Compound, Space group, System, Functional, Remark, Result, lab value
ordered Mg0.375Zn0.625O, Imm2, "(010) biaxial strain, ε = +1.5%", CHGNet 0.3.0+D3(BJ) (machine-learned potential), -, strain energy per atom 2.756 meV/atom; direction-averaged in-plane stress σip (positive for tension) 2.356 GPa, -
Li2CoMn3O8, R-3m, under uniaxial strain of +1% in the [11-20] direction, PBE, -, mean transverse strain ε_trans -0.278 %, -
La3Ge2N3O4, Immm, -, PBE, -, average volume per atom 13.0 A^3/atom, -
bixbyite Al2O3, Ia-3, -, r²SCAN, doubtful, harmonic mean of the directional hole effective masses 4.058 m₀, -
MoSiC2, P-4m2, "(001) biaxial strain, ε = +2%", r²SCAN, -, calculated band gap 0.00 eV, -
ordered Ga0.2Al0.8P, Imm2, -, HSE06@PBE, -, "calculated direct gap Eg,dir 2.340 eV", -
ordered Hf0.25Zr0.75O2, P-4m2, "(001) biaxial strain, ε = +1.5%", SevenNet-0 (machine-learned potential), -, strain energy per atom 8.300 meV/atom; direction-averaged in-plane stress σip (positive for tension) 7.541 GPa, -
WZ InP, -, -, PBE, -, "calculated direct gap Eg,dir 0.502 eV", "InP (P63mc): band gap = 1.42 eV (nanostructure, 300 K, photoluminescence)"
Ba4MoWCr2O12, I4/mmm, -, LDA, not the ground state, D(E) averaged from about 0.4 eV below to about 0.4 eV above EF 0.345 states/eV per atom; spin polarization near EF 28.04 %; max. atomic spin moment ms 2.119 μB, -
Cu2Co2AsSb, P4mm, "+1.5% uniaxial strain along [110], other dimensions held", PBE, -, ⟨dNN⟩ 2.487 Å; shortest Cu–neighbor distance in the first coordination shell 2.538 Å; d_max from Cu to its first coordination shell 2.781 Å, -
SbVSe4, -, "sheet, +0.8% uniaxial strain in its plane, at right angles to a shortest lattice vector", PBE, -, net magnetization 0.12 μB per atom, -
InGa2N3, P63/mcm, -, rev-vdW-DF2, -, "volumetric mass density 4.768 g/cc; ⟨dNN⟩ 1.887 Å; unit-cell edge length a 5.756 Å; ⟨dNN⟩ (Ga site, 3-fold coordination) 1.852 Å", -